Calculated properties

At the r2SCAN+SOC level, Mg₆MnAs₂ [P3] shows a magnetic moment per atom of 0.41 μ_B/atom.
According to HSE06+D3(BJ), VSn₂S₆ [C2/m] has a magnetic moment per atom of 0.11 μ_B/atom.
According to EV93, YZr2Co3 [P4/mmm] (remark: doubtful) has a magnetic moment per atom of 0.36 μ_B/atom.
At the SCAN+rVV10 level, CsRb₂CoO₄ [I4̄m2] shows a magnetic moment per atom of 0.50 μ_B/atom.
According to DFT-LDA, MnCo7 [Fm-3m] has a magnetic moment per atom of 0.16 μ_B/atom.
According to WC, Fe₅Pt₆Co [Cmmm] has a magnetic moment per atom of 1.58 μ_B/atom.
At the HSE06 hybrid DFT level, CoAu₃ [Pm3̄m] (in the CoPt₃ lattice) (remark: doubtful: the run may have ended in a false, metastable or unconverged electronic or spin state) shows a magnetic moment per atom of 0.64 μ_B/atom.
In experiments on unstrained NiFe (alloy, Fm-3m), the saturation moment per atom is 1.64 μB (magnetic induction). According to DFT-LDA, L10 NiFe [P4/mmm] (shear strain of +4.5% between the [001] and [110] directions) has a magnetic moment per atom of 1.51 μ_B/atom.